Computed values

ordered Hg0.75Zn0.25S0.25Te0.75 in R3m, No. 160
functional: PBEsol
volume: 30.6 Å³/atom

C6F8O4 in P-1, +3% uniaxial strain along [100]
functional: r2SCAN+D3(BJ)
volume: 12.1 Å³/atom

rubidium chromium iodide RbCrI3 in C2/m, No. 12, spins antiparallel between neighbouring (001) planes
functional: PBEsol
volume: 36.1 Å³/atom
experimental value: RbCrI3 (C2): volume = 37.65 Å³/atom (diffraction)

D03-ordered triiron aluminide
functional: HSE06
remark: doubtful: the cells may be in different spin or electronic states, so their differences needn't come from the stated change
volume: 12.7 Å³/atom

lanthanum nickel cadmium oxide La2NiCdO6 in R3, No. 146, ordering with R3 symmetry, 71% of pairs unlike
functional: PET-MAD-S 1.6+D3(BJ) (machine-learned potential)
volume: 13.2 Å³/atom

In2Al4As3Bi3 in P3m1, No. 156
functional: PBEsol
volume: 29.0 Å³/atom

Y7Ni2TeSe in Imm2, No. 44, -0.5% uniaxial deformation along [001]
functional: MACE-MPA-0 (machine-learned potential)
volume: 25.6 Å³/atom

AgCuPS4 in I-4, No. 82
functional: PET-OMat-S (machine-learned potential)
volume: 22.0 Å³/atom

tantalum niobium molybdenum sulfide TaNb2MoS8 in P-6m2, No. 187
functional: rev-vdW-DF2
volume: 19.0 Å³/atom

B13C2 in R-3m
functional: SCAN+rVV10
volume: 7.4 Å³/atom

1T-TiS2 in P-3m1
functional: HSE06+D3(BJ)
volume: 17.7 Å³/atom
experimental value: volume = 18.96 Å³/atom (diffraction)

ordered Ba0.5Ca0.5Mn2As2 in Pm, No. 6
functional: PET-OMat-S (machine-learned potential)
remark: not the ground state
volume: 20.3 Å³/atom

Si2SnGe in C2/m
functional: r2SCAN
remark: doubtful: a label or description may not fit the structure that was computed
volume: 26.2 Å³/atom

intermetallic PdAgSn6 in R-3, No. 148
functional: MACE-MPA-0 (machine-learned potential)
volume: 25.4 Å³/atom

ordered SnSSe0.25Te0.75 in P3m1, No. 156, (0001) biaxial strain, ε = +2%
functional: r2SCAN+D3(BJ)
volume: 27.4 Å³/atom

intermetallic VCrIr10 in Imm2, No. 44
functional: r2SCAN
volume: 13.9 Å³/atom